At the r2SCAN+rVV10 level, tetragonal RaCuN(0 0 1) surface (space group P4/mmm, no. 123) shows a surface energy γ of 1.15 J m-2.
According to r²SCAN, Ca3Pd13Sb2 (space group I4/mmm) has a V/N of 17.8 A^3/atom.
At the the study of a defect (r2SCAN+rVV10, against HSE06's band edges) level, a H interstitial defect in monoclinic In₂ZrI₆ (space group P2₁/c, no. 14) shows a defect formation energy for a midgap Fermi level, minimized over the allowed atomic chemical potentials of 1.71 eV.
At the DFT code (r2SCAN) level, MoS2 with 10% WS2, doped with 10^20.2 cm⁻³ Ta, grown at 1100 °C with anion share 0.75 and 10^−2 bar of hydrogen, annealed at 500 °C (remark: hydrogen from H2 or its compound with the anion, whichever gives it the lower chemical potential; in holes, at the solubility limit) shows a common logarithm of the doping limit per cubic centimetre of 20.86.
According to r²SCAN, orthorhombic SrTbAl₄ (space group Pmma, no. 51) has a calculated density of 4.54 g/cm^3, an energy above the convex hull of competing phases of 25 meV per atom and a total density of states (TDOS) at EF of 0.44 per eV per atom.
At the VASP (LAK) level, the GaInP₂/Ge heterojunction with cation–Ge interface bonds and +1% strain in the Ge (remark: positive if it keeps its carrier in the second material) shows a VBM offset of 1.03 eV and a conduction band offset (CBO) of 0.245 eV.
At the r²SCAN level, orthorhombic ScZrF₇ (space group P2₁2₁2, no. 18) shows a total magnetic moment per atom of 0.00 μB per atom.
According to r2SCAN+rVV10, monoclinic AgNbOF₄ (space group C2, no. 5) has a calculated density of 4.99 g/cm^3 and a cohesive energy of the solid of 5.03 eV/atom.
At the HSE06+D3 level, cubic SnS₂ (tin(IV) sulfide) (space group Fd3̄m, no. 227) shows a V/N of 22.3 A^3/atom.
According to r²SCAN, NaCl-type ThGe(1 0 0) surface has a surface energy γ of 0.94 J m-2.
According to HSE, rhombohedral ZnGaPS (space group R3m, no. 160) has a calculated direct band gap of 2.90 eV.
At the r2SCAN+rVV10 level, tetragonal ThPtGe₃(1 1 0) surface (space group I4mm, no. 107) shows a WF of 4.31 eV.
According to r2SCAN+rVV10, the (111) surface of Ba2PdAg (space group Fm-3m) has a surface energy γ of 0.67 J m-2.
According to r2SCAN+rVV10, the (011) surface of K2PdO2 (space group Immm) has a surface energy γ of 0.64 J m-2.
At the rev-vdW-DF2 level, monoclinic Pb₇ZnI₁₆ (space group C2/m, no. 12) shows a V/N of 41.5 A^3/atom.
At the GGA-PBE level, tetragonal AuPb₂ (space group I4/mcm, no. 140) shows an E_form of -0.09 eV/atom. Experimentally, it has a formation enthalpy of -9.61 kJ/mol (at 298 K, by solution calorimetry in liquid lead).